DFT results

K8CdZn7As8 (space group P-6m2, hexagonal) was studied in r2SCAN+rVV10, where its ΔEf equals -0.58 eV/atom.
Within r2SCAN, molybdic oxide (MoO3) (space group R3, rhombohedral) is found to have a ΔEf of -2.06 eV/atom. Experimentally, MoO3 (orthorhombic MoO3 type, Pnma) has a formation enthalpy of -180.3 kcal/mol (298 K).
LiAl4O5(OH)3 (space group Pm, monoclinic) was studied in r2SCAN, where its ΔEf equals -2.58 eV/atom.
lithium metaniobate (LiNbO3) (space group Pna2_1, orthorhombic) was studied in r2SCAN, where its ΔEf equals -2.77 eV/atom. In experiments on LiNbO3 (R3c), the formation enthalpy is -1338 kJ/mol.
Within r2SCAN, Li5AsO5 (space group C2/m, monoclinic) is found to have a ΔEf of -1.96 eV/atom.
Within r2SCAN, Cs4BaSr3As4O12 (space group R3) is found to have a ΔEf of -2.16 eV/atom.
Within r2SCAN, Cu5Si3 (space group P6_3/mcm, hexagonal) is found to have a ΔEf of 0.19 eV/atom.
Within r2SCAN, aluminum orthotantalate (AlTaO4) (space group I4_1/a, tetragonal) is found to have a ΔEf of -3.16 eV/atom.
NaSb (space group P2_1/c, monoclinic) was studied in r2SCAN+rVV10, where its ΔEf equals -0.45 eV/atom. When NaSb (P21/c) is measured, the formation enthalpy is -66.11 kJ/mol (selected value of Hultgren et al.).
CoZnGa2 (space group I4/mmm, tetragonal) (no spin) was studied in r2SCAN+rVV10, where its ΔEf equals -0.01 eV/atom.
Within r2SCAN+rVV10, Ag2ZnGeTe4 (space group Pc) is found to have a ΔEf of -0.18 eV/atom.
Co3Ni7 (space group C2/m, monoclinic) was studied in r2SCAN, where its ΔEf equals 0.00 eV/atom.